Pb(SCN)2 (C2/c): calculated and measured properties

Formation energy: calculated: r2SCAN 0.01 eV/atom; r2SCAN+rVV10 0.044 eV/atom; PET-OMAD-S (machine-learned potential) 0.114 eV/atom; PBEsol 0.123 eV/atom | measured: 27.5 kcal/mol, or 0.17 eV/atom (formation enthalpy, 298 K); 115.06 kJ/mol, or 0.17036 eV/atom (formation enthalpy)
Highest zone-center phonon (calculated without LO-TO splitting): calculated: r2SCAN 2066 cm⁻¹; r2SCAN+rVV10 2067 cm⁻¹ | measured: 2034 cm⁻¹ (powder, 295 K, Raman)
Volume: calculated: PBEsol 18.31 Å³/atom; r2SCAN+rVV10 18.33 Å³/atom; PET-OMAD-S (machine-learned potential) 18.45 Å³/atom; r2SCAN 18.97 Å³/atom | measured: 18.62 Å³/atom (diffraction)